When HfTeF₂ (P4/mmm, no. 123) (+2% biaxial strain in the (001) plane, other dimensions held) is calculated with GGA-PBEsol, the energy relative to the unstrained cell is 12.08 meV/atom and the mean in-plane stress, positive in tension is 4.261 GPa. When MgSnO2 (P4mm) (at 6 GPa) is calculated with PBE+D3(BJ), the hole mass (harmonic mean over directions) is 0.799 m_e. We ran GGA-PBE on ordered NaTa₀.₅Nb₀.₅O₃ (Amm2, no. 38) (+2.4% uniaxial strain along [010], other dimensions held) and found that its energy relative to the unstrained cell is 5.114 meV/atom and its uniaxial stress, positive in tension is 5.369 GPa. Measurements on CaTiO3 (orthorhombic, Pnma) find a band gap of 3.6 eV. We ran GW (G₀W₀@LDA) on cubic CaTiO3 (Pm-3m) and found that its computed band gap is 3.5 eV. When BaSrZrSnO₆ (F4̄3m, no. 216) is calculated with SevenNet-l3i5 (machine-learned potential), the volume is 15 Å³/atom. Experiment gives unstrained Si (Fd-3m) a volume of 20.02 Å³/atom (diffraction). We ran SCC-DFTB (tight binding) on hexagonal diamond Si (P63/mmc) (+4.5% biaxial strain in the (0001) plane) and found that its volume is 22 Å³/atom. We ran GGA-PBE on V₃WNi₂C (Fd3̄m, no. 227) and found that its volume is 12 Å³/atom. We ran GGA-PBEsol on cadmium orthosilicate (I4/mmm, no. 139) (on the lattice of Ca2SiO4) and found that its computed band gap is 0.6 eV. When SnSi₂Ge₃ (I4̄m2, no. 119) (+3% biaxial strain in the (001) plane) is calculated with GFN1-xTB (tight binding), the volume is 25 Å³/atom. We ran GGA-PBE on VMnGa₅ (Cmmm, no. 65) and found that its energy of formation is -0.2 eV/atom. We ran r2SCAN meta-GGA on ordered Ga₀.₅Al₀.₅Sb₀.₂₅As₀.₇₅ (Amm2, no. 38) (+1.5% uniaxial strain along [010]) and found that its computed smallest direct gap is 0.729 eV. Measurements on unstrained FeB (Pnma) find an ordered moment of 1.1 μB (for Fe, 4 K, magnetisation). We ran DFT-LDA on β-iron monoboride (Pnma, no. 62) (-1.6% biaxial strain in the (001) plane) and found that its density of states within about 0.2 eV of the Fermi level is 0.806 states/eV per atom, its spin polarisation near the Fermi level is -76.50 % and its largest spin moment on one atom is 1.101 μB. We ran GGA-PBE on Y3Sc4N7 (C2/m) (-1.2% biaxial strain in the (001) plane) and found that its energy relative to the unstrained cell is 4.871 meV/atom and its mean in-plane stress, positive in tension is -4.970 GPa. We ran GGA-PBEsol on GeSi₂ (C2/m, no. 12) (-1.5% biaxial strain in the (001) plane) and found that its volume is 21 Å³/atom. We ran PBE+D3(BJ) on AuBr (P42/ncm) (+2.4% biaxial strain in the (001) plane) (remark: without LO-TO splitting) and found that its top optical phonon is 241 cm-1. We ran GGA-PBE on Mg₂LaMnAl₂ (Cmcm, no. 63) and found that its volume is 22 Å³/atom. In experiments on NbAs (I41md), a = 3.454, c = 11.684 Å (tetragonal, powder, 300 K, synchrotron XRD) and the density is 7.93 g/cm³ (tetragonal). When niobium arsenide (I4₁md, no. 109) is calculated with GGA-PBEsol, the lattice constant a is 3.439 Å, the lattice constant c is 11.59 Å, the density is 8.132 g/cm³ and the mean distance to the nearest neighbour is 2.602 Å. When InGa2Al3N6 (Pm) is calculated with DFT-LDA (remark: doubtful: it includes the strain energy of another functional's geometry), the energy of formation is -1.1 eV/atom. We ran DFT-LDA on MgRuAs2 (R3m) and found that its density of states within about 0.2 eV of the Fermi level is 0.888 states/eV per atom and its mean Fermi velocity is 3.440 10⁵ m/s. We ran WC on MoTaS₂Se₂ (P3m1, no. 156) (on the lattice of MoReS2Se2) and found that its density of states within about 0.2 eV of the Fermi level is 0.449 states/eV per atom. When lithium monoarsenide (P4/mmm, no. 123) is calculated with PET-OMAD-S (machine-learned potential), the bulk modulus is 59 GPa. When Co₂RuO₄ (Imma, no. 74) is calculated with GGA-PBE, the lattice constant a is 5.557 Å, the lattice constant b is 5.957 Å, the lattice constant c is 8.626 Å, the density is 6.581 g/cm³, the mean distance to the nearest neighbour is 1.953 Å and the shortest distance from Co to its first shell of neighbours is 1.936 Å. We ran GGA-PBE on ordered SrHf₀.₅Ti₀.₅O₃ (P4/mmm, no. 123) (+1.5% biaxial strain in the (110) plane) and found that its hole mass (harmonic mean over directions) is 1.317 m_e, its energy relative to the unstrained cell is 6.599 meV/atom and its mean in-plane stress, positive in tension is 5.141 GPa. We ran GGA-PBEsol on Sr₂BiNbO₆ (Pmm2, no. 25) (remark: doubtful) and found that its hole mass (harmonic mean over directions) is 1.142 m_e.